HISS predicts that rhombohedral FeCoRuGe (space group R-3m, no. 166) (2 + 2 superlattice) has a computed band gap E_g of 0.00 eV.

PET-OMat-S (machine-learned potential) gives FeRuNi2Au4 (space group P4mm) (1 + 1 superlattice) a bulk modulus B of 156 GPa.

r2SCAN gives orthorhombic ordered Ta3Al0.5Ga0.5 (space group Amm2, no. 38) (1 + 1 superlattice) a mean density of states in a window of roughly ±0.4 eV centred on E_F of 0.516 states/eV per atom.

OFR2 predicts that tetragonal BaPtGaGe2 (space group I4mm, no. 107) has a mean density of states in a window of roughly ±0.4 eV centred on E_F of 0.347 states/eV per atom.

CHGNet 0.3.0 (machine-learned potential) predicts that tetragonal CoNiGa2 (space group P4/mmm, no. 123) (4 + 4 superlattice) has an atomic volume of 12.1 A^3/atom.

AM05 gives hexagonal AuB2 (space group P6/mmm, no. 191) a formation energy per atom of 0.66 eV per atom.

LDA predicts that monoclinic K4ZnCdPbSn (space group Cm, no. 8) (remark: doubtful: it includes the strain energy of another functional's geometry) has a formation energy per atom of -0.16 eV per atom.

PBEsol predicts that tetragonal NbTiWCo (space group P4mm, no. 99) has a formation energy per atom of -0.12 eV per atom.

mBJ gives trigonal ordered Ba0.5Sr0.5AuAs (space group P-3m1, no. 164) (1 + 1 superlattice) a 589 nm reflectivity of 41.62 %, a refractive index at 589 nm of 4.050, an optical constant k at λ = 589 nm of 1.498, a refractive index at 193 nm of 1.559 and an optical constant k at λ = 193 nm of 1.567.

SevenNet-l3i5 (machine-learned potential) gives orthorhombic ordered Pd2AgAl0.5Ga0.5 (space group Pmmm, no. 47) (1 + 1 superlattice) a bulk modulus B of 142 GPa.

optB88-vdW predicts that quaternary Heusler MnFeCoGa (space group F-43m) (1 + 1 superlattice) has a mean density of states in a window of roughly ±0.4 eV centred on E_F of 0.896 states/eV per atom, a spin polarisation in the vicinity of the Fermi level of 70.71 % and a largest local magnetic moment (spin contribution) of 2.477 μ_B.

PBEsol+D3(BJ) gives MgO an atomic volume of 9.1 A^3/atom. In experiments on it, the volume is 9.33 Å³/atom (298 K, diffraction).

vdW-DF-cx predicts that orthorhombic Ni2CuSn (space group Amm2, no. 38) has a mean density of states in a window of roughly ±0.4 eV centred on E_F of 0.592 states/eV per atom.

PBEsol predicts that monoclinic Ca2AuO3 (space group C2/m, no. 12) has a mean density of states in a window of roughly ±0.4 eV centred on E_F of 0.089 states/eV per atom.

SevenNet-l3i5 (machine-learned potential) predicts that tetragonal BiSbO4 (space group I41/a, no. 88) has an elastic stiffness coefficient c11 of 193.7 GPa, an elastic stiffness coefficient c12 of 126.5 GPa, an elastic stiffness coefficient c13 of 79.29 GPa, an elastic stiffness coefficient c33 of 160.6 GPa, an elastic stiffness coefficient c44 of 25.34 GPa and a frequency of the highest optical mode at Γ in the computed cell of 658.5 1/cm.

MS2 predicts that L12 TaCo3 (space group Pm-3m, no. 221) has a mean density of states in a window of roughly ±0.4 eV centred on E_F of 0.613 states/eV per atom.

PBEsol gives monoclinic Mg3Cd3SeSTe4 (space group Cm, no. 8) (1 + 1 superlattice) a formation energy per atom of -0.71 eV per atom.

r2SCAN gives YbPdPtPb (space group P4/mmm) (3 + 3 superlattice) (remark: doubtful: two programs disagree under PBEsol) a mean density of states in a window of roughly ±0.4 eV centred on E_F of 0.459 states/eV per atom.

r2SCAN predicts that tetragonal Ni3HgAl2 (space group P4/mmm, no. 123) has a mean density of states in a window of roughly ±0.4 eV centred on E_F of 0.460 states/eV per atom.

r2SCAN predicts that monoclinic Sr2FeCuO4 (space group C2/m, no. 12) (2 + 2 superlattice) (remark: not the ground state) has a largest local magnetic moment (spin contribution) of 2.592 μ_B.

MACE-MPA-0 (machine-learned potential) predicts that tetragonal CaO2 (space group I4/mmm, no. 139) has a formation energy per atom of -2.06 eV per atom. When it is measured, the formation enthalpy is -157.5 kcal/mol, or -2.277 eV/atom.

TASK predicts that tetragonal HfInN2 (space group P4/mmm, no. 123) (3 + 3 superlattice) has a mean density of states in a window of roughly ±0.4 eV centred on E_F of 0.163 states/eV per atom.

HSE06 predicts that Cs2BaSrSb2 (space group Pccm) (1 + 1 superlattice) has an atomic volume of 50.9 A^3/atom.

MGGAC predicts that WB2 (space group R-3m) has a mean density of states in a window of roughly ±0.4 eV centred on E_F of 0.269 states/eV per atom.